First-principles data

When Nb₂MoB₂ in No. 127 is calculated with r2SCAN, the formation energy is -0.7 eV per atom.
When Sc₂MgC in No. 194 is calculated with r2SCAN, the bulk elastic modulus is 68 GPa.
When CsPa3O2N4 in P21/m is calculated with r²SCAN+rVV10, the formation energy is -2.4 eV per atom.
When CsNi12Ge4Te8 in P-6m2 is calculated with r²SCAN+rVV10, the bulk elastic modulus is 30 GPa.
When Ga₃₈As₃₃ (2-1-11) in No. 157 is calculated with r²SCAN+rVV10, the surface formation energy is 0.9 J/m2.
We ran r2SCAN on KLiGdF₅ (11-1) in No. 14 and found that its VBM depth below vacuum is 7.4 eV.
We ran r2SCAN on chalcopyrite CuAlS₂ and found that its formation energy is -1.0 eV per atom.
When Ti₂₅Pd₂₇Sn₂₆ in No. 146 is calculated with r2SCAN (remark: the magnetic order is undecided), the net magnetization is 0.0 μ_B/atom.
We ran HSE06 on RbGd₂AlTa₂O₁₀ in No. 14 and found that its theoretical VBM–CBM gap is 5.0 eV.
When Ni₂In₃ in No. 164 is calculated with r2SCAN, the formation energy is -0.2 eV per atom. In experiments on it, the formation enthalpy is -104 kJ/mol (at 298 K).
When K₂YHfAu₄ in No. 123 is calculated with PBEsol, the mean atomic volume is 25 Å³ per atom.
When Ca8Cd2As2S7 in R-3m is calculated with DD-RSH-CAM with spin-orbit coupling, the theoretical VBM–CBM gap is 1.8 eV.
We ran LDA on Mo₂FeB₂ in No. 127 and found that its net magnetization is 0.3 μ_B/atom.
We ran r2SCAN on Y₃N₂H₃ (0001) in No. 166 and found that its surface formation energy is 0.8 J/m2.
We ran a learned potential (on structures that it relaxed and DFT didn't) on LiCrSiO₄ in No. 62 (ion: Cu, by: interstitial, directions: 1) and found that its MLFF-predicted migration energy Em of Cu_i along the easiest route is 2.26 eV.
When NaLaTi₂O₆ in No. 155 is calculated with HSE06, the formation energy is -3.2 eV per atom.
We ran HSE06 on YWN₃ in No. 33 and found that its theoretical smallest valence-to-conduction band separation at the same k-point is 2.20 eV.
When TlZn₃RhSe₅ in No. 156 is calculated with HSE06, the net magnetization is 0.0 μ_B/atom.
We ran r2SCAN on Nb₂CoSi₂ in No. 12 and found that its shear modulus is 122 GPa and its Young's modulus E is 307 GPa.
When Sc₂Co₃Ga in No. 194 is calculated with PBEsol, the formation energy is -0.5 eV per atom.
When CrS2 in P-3m1 is calculated with r²SCAN+rVV10, the net magnetization is 0.7 μ_B/atom.
When SrAl₂Ge₂ (01-11) in No. 164 is calculated with r2SCAN, the work function φ is 3.4 eV.
We ran r2SCAN on NaZr₂Nb₂Ge₂O (001) in No. 129 and found that its work function φ is 1.6 eV.
We ran r2SCAN on Li₈Ag₃₂AuF₃₉ in No. 75 and found that its net magnetization is 0.0 μ_B/atom.
We ran a search for hops corrected in HSE06 (with a learned potential, which alone relaxed some or all structures) on LiFeGeO4 in Pnma (ion: Li, by: vacancy, directions: 1) and found that its V_Li hopping barrier E_mig for the easiest percolating pathway at the HSE06 level is 0.15 eV.
We ran r²SCAN+rVV10 on TaS₂ in No. 40 and found that its max. atomic moment is 0.33 μ_B, its Js is 0.01 T and its energy gain of the FM state over the most stable alternative spin configuration is -13 meV per magnetic atom.
When Ti₃SnO₈ in No. 3 is calculated with r²SCAN+rVV10, the formation energy is -3.0 eV per atom.
We ran HSE06 on CoSbAs in No. 14 and found that its theoretical VBM–CBM gap is 0.1 eV.
When hydrogen in an interstitial position in MgAl₂N₂ in No. 166 is calculated with r2SCAN (remark: may include the filling of a band), the single-atom hydrogen binding energy in the host is -0.67 eV.
When Ge2Si in I4/mmm is calculated with r2SCAN, the mass density is 4.15 g/cc, the decomposition energy (negative if stable) is 112 meV atom⁻¹, the cohesive energy of the solid is 4.03 eV per atom and the Fermi-level density of states is 0.01 per eV per atom.
When Ti₅Os₂O₂ in No. 123 is calculated with r2SCAN, the max. atomic moment is 0.78 μ_B and the energy gain of the FM state over the most stable alternative spin configuration is -120 meV per magnetic atom.
When Na₃TaTe₄ in No. 31 is calculated with r²SCAN+rVV10, the net magnetization is 0.0 μ_B/atom.